DFT results

GGA-PBE run on Ga2S2Se in Imm2, +2.4% biaxial strain in the (100) plane finished: a-axis length = 3.738 Å, cell length b = 11.91 Å, lattice constant c = 5.629 Å, ρ = 3.745 g/cm3, mean nearest-neighbour distance = 2.373 Å, smallest first-neighbour distance of gallium = 2.372 Å
MACE-MPA-0 (machine-learned potential) run on LiNaO in P4/nmm finished: ΔHf = -1.60 eV atom⁻¹
GLLB-SC run on ordered Sn0.5Si0.5O2 in No. 5, at 4.5 GPa finished: conduction-band effective mass = 0.65 mₑ
r2SCAN meta-GGA run on TeMoO6 in No. 127, at 5 GPa (remark: doubtful) finished: hole effective mass mh* harmonically averaged over directions = 1.681 mₑ
GGA-PBEsol run on ordered NiGe0.5Si0.5 in No. 4, -0.8% biaxial strain in the (001) plane finished: atomic volume = 11.9 A^3/atom
HSEsol run on Sn3SSe5 in P3m1 finished: computed smallest valence-to-conduction band gap at the same k-point = 1.402 eV; vs expt.: Sn3SSe5 (alloy, P-3m1): optical gap = 1.41 eV (300 K, piezoreflectance)
GGA-PBE run on InBSb2 in R3m finished: atomic volume = 26.8 A^3/atom
DFT-LDA run on Mg2Sn (magnesium stannide) in No. 225, on the lattice of Mg2Ge (remark: doubtful) finished: DOS within ~0.2 eV of EF = 0.059 states/eV per atom
PET-OMat-S (machine-learned potential) run on FeCoPtNi in No. 6 finished: Voigt–Reuss–Hill shear modulus = 65.39 GPa, Young's modulus (Voigt–Reuss–Hill average) = 174.0 GPa, polycrystalline Poisson's ratio ν (Hill average) = 0.330, polycrystalline longitudinal elastic wave velocity vl = 4.576 km s⁻¹, polycrystalline shear wave velocity = 2.303 km s⁻¹, Debye temperature ΘD from the average sound velocity = 332.1 K
GGA-PBEsol run on ZrVSi2 in P21/m finished: DOS within ~0.2 eV of EF = 0.627 states/eV per atom
GGA-PBEsol run on K2AgAlCl6 in No. 225, +0.8% biaxial strain in the (001) plane finished: computed band gap = 2.02 eV
MACE-MPA-0 (machine-learned potential) run on LiNbO3-type manganese titanate finished: atomic volume = 11.5 A^3/atom; vs expt.: MnTiO3 (R-3): volume = 10.89 Å³/atom (diffraction)
GGA-PBEsol run on WMo5C6 in Amm2 finished: atomic volume = 10.2 A^3/atom
SevenNet-l3i5 (machine-learned potential) run on PdS2 (palladium disulfide) in No. 141 finished: atomic volume = 21.8 A^3/atom; vs expt.: PdS2 (Pbca): volume = 18.99 Å³/atom (diffraction)
GGA-PBE run on RbLaTi2S6 in No. 123 finished: atomic volume = 21.9 A^3/atom
GGA-PBEsol run on antiperovskite Ti3AlN, +3% uniaxial strain along [110], other dimensions held (remark: without LO-TO splitting) finished: highest optical phonon frequency at Γ = 642 cm-1